C<sub>11</sub>H<sub>14</sub>Cl<sub>2</sub>N<sub>2</sub>Sn (P-1, #2) was studied in r2SCAN+rVV10, where its nitrogen 2p occupation number per atom equals 3.8, its occupied N 2p band center relative to the valence band maximum equals -5.06 eV, its hydrogen 1s occupation number per atom equals 0.7, its occupied H 1s band center relative to the valence band maximum equals -5.91 eV, its tin 5s occupation number per atom equals 1.1 and its occupied Sn 5s band center relative to the valence band maximum equals -6.45 eV. Within DFT-r2SCAN, Ho<sub>2</sub>Si<sub>4</sub>CN<sub>6</sub> (P2<sub>1</sub>/c, #14) (remark: 4f levels left out) is found to have a hydrostatic pressure coefficient of the energy gap of 20.2 meV/GPa, a calculated hydrostatic deformation potential of the gap (dE_g/dlnV) of -3.58 eV and a B of 177 GPa. Experimentally, it has a bulk modulus of 162 GPa (nitridocarbidosilicate, powder, high-pressure experiment). Within r2SCAN+rVV10, Sr5PbSe6 (C2/m) is found to have a ΔH<sub>f</sub> of -2.1 eV per atom. Within DFT-r2SCAN, Pd2PtZn4 (Cmmm) is found to have a Drude plasma energy ħΩ_p of 5.21 eV, an rms band velocity at the Fermi level of 7.60 ×10⁵ m/s, a product of resistivity and mean free path of 14.7 ×10⁻¹⁶ Ω m², a minimum plasma frequency of 4.11 eV, a maximum Drude plasma frequency of 5.71 eV and a ρλ along the most favorable axis of 12.3 ×10⁻¹⁶ Ω m². monopotassium phosphate (P-1, #2) was studied in r2SCAN shifted to the HSE06 gap, where its direct absorption onset at α = 1 μm⁻¹ equals 8.39 eV, its calculated absorption threshold measured from the band-gap energy equals 1.27 eV, its direct absorption onset at α = 10 μm⁻¹ equals 9.07 eV, its optical absorption coefficient for vertical transitions at a wavelength of 589 nm equals 0.00 per μm and its photovoltaic efficiency limit of a 0.5 μm film from direct optical transitions equals 0.0 %. CaCd<sub>3</sub>F<sub>8</sub> (Pm-3m, #221) was studied in DFT-r2SCAN, where its average QTAIM charge of Ca equals 1.69 e, its average QTAIM charge of Cd equals 1.53 e and its average QTAIM charge of F equals -0.79 e. Within r2SCAN+U, LiFePtO4 (Imma) is found to have an atomic volume of 11 Å3/atom. W<sub>6</sub>MoCr (Cmmm, #65) was studied in DFT-r2SCAN, where its ε′(633 nm) equals 3.6 and its Im(ε) at 633 nm equals 25. SrCaAg<sub>3</sub> (Cmcm, #63) was studied in DFT-r2SCAN, where its maximum ρλ over the transport axes equals 24.1 ×10⁻¹⁶ Ω m². Within DFT-r2SCAN, CaPt<sub>2</sub>Si<sub>2</sub> (I4/mmm, #139) is found to have a maximum ρλ over the transport axes of 14.9 ×10⁻¹⁶ Ω m². Within r2SCAN+U, MgNb4VO12 (P1) is found to have a hole effective mass at 10° from the normal to the ac plane of 42 m_0. Within DFT-r2SCAN, Mg<sub>8</sub>Zn<sub>2</sub>Sn (C2/m, #12) is found to have a Drude plasma energy ħΩ_p of 5.51 eV, an rms band velocity at the Fermi level of 8.51 ×10⁵ m/s, a product of resistivity and mean free path of 14.5 ×10⁻¹⁶ Ω m², a minimum plasma frequency of 5.37 eV, a maximum Drude plasma frequency of 5.65 eV and a ρλ along the most favorable axis of 14.0 ×10⁻¹⁶ Ω m². Ca6Zn5In (Cmmm) was studied in DFT-r2SCAN, where its average atomic basin volume of calcium from Bader analysis equals 15.5 Å^3, its average atomic basin volume of zinc from Bader analysis equals 33.6 Å^3 and its average atomic basin volume of indium from Bader analysis equals 40.4 Å^3. BaMnS<sub>2</sub> (P4/nmm, #129) was studied in r2SCAN+rVV10, where its average atomic basin volume of barium from Bader analysis equals 27.0 Å^3, its average atomic basin volume of manganese from Bader analysis equals 11.7 Å^3 and its average atomic basin volume of sulfur from Bader analysis equals 29.6 Å^3. SiH2 (P21/m) was studied in r2SCAN with spin–orbit coupling, where its energy separation of the spin-split valence bands equals 0.00 meV, its coefficient α of the SOC-induced valence-band spin splitting equals 0.00 eV Å, its conduction band spin-splitting energy equals 0.00 meV and its spin-splitting strength α in the conduction band equals 0.00 eV Å. Within DFT-r2SCAN, HfNiRh<sub>2</sub> (P4/mmm, #123) is found to have a Drude plasma energy ħΩ_p of 4.86 eV, an rms band velocity at the Fermi level of 4.15 ×10⁵ m/s, a product of resistivity and mean free path of 9.65 ×10⁻¹⁶ Ω m², a minimum plasma frequency of 4.63 eV, a maximum Drude plasma frequency of 4.98 eV and a ρλ along the most favorable axis of 8.94 ×10⁻¹⁶ Ω m². Within DFT-r2SCAN, La3Au2Zn4 (C2/m) is found to have a maximum ρλ over the transport axes of 16.6 ×10⁻¹⁶ Ω m². BaNi<sub>3</sub>Au<sub>2</sub> (P6/mmm, #191) was studied in DFT-r2SCAN, where its density of states at the Fermi level equals 0.70 per eV per atom. Within DFT-r2SCAN, Co5As2 (P63cm) is found to have an atomic volume of 12 Å3/atom. Within DFT-r2SCAN, MnN (Pmmn) is found to have a magnetic moment of 0.0 Bohr magnetons per atom. RbRaAsS4 (P21/m) was studied in r2SCAN+rVV10, where its average atomic basin volume of rubidium from Bader analysis equals 29.2 Å^3, its average atomic basin volume of radium from Bader analysis equals 30.3 Å^3, its average atomic basin volume of arsenic from Bader analysis equals 14.0 Å^3 and its average atomic basin volume of sulfur from Bader analysis equals 34.2 Å^3. Ta<sub>6</sub>MoPd (I4/mmm, #139) was studied in DFT-r2SCAN, where its unscreened free-carrier plasma energy ħω_p equals 4.65 eV, its smallest principal value of unscreened ħω_p equals 3.98 eV, its position of the lowest plasmon resonance equals 21.68 eV, its plasmonic quality factor −ε<sub>1</sub>/ε<sub>2</sub> at 633 nm equals 0.21, its solar energy absorption of an opaque layer equals 35 % and its visible light transmission (VLT) through a 10 nm film equals 18 %. Hf<sub>2</sub>RhGa<sub>2</sub> (P4/mbm, #127) was studied in DFT-r2SCAN, where its ΔH<sub>f</sub> equals -0.7 eV per atom. Within DFT-r2SCAN, NiRu2Ir3 (C2/m) is found to have a ΔH<sub>f</sub> of 0.0 eV per atom.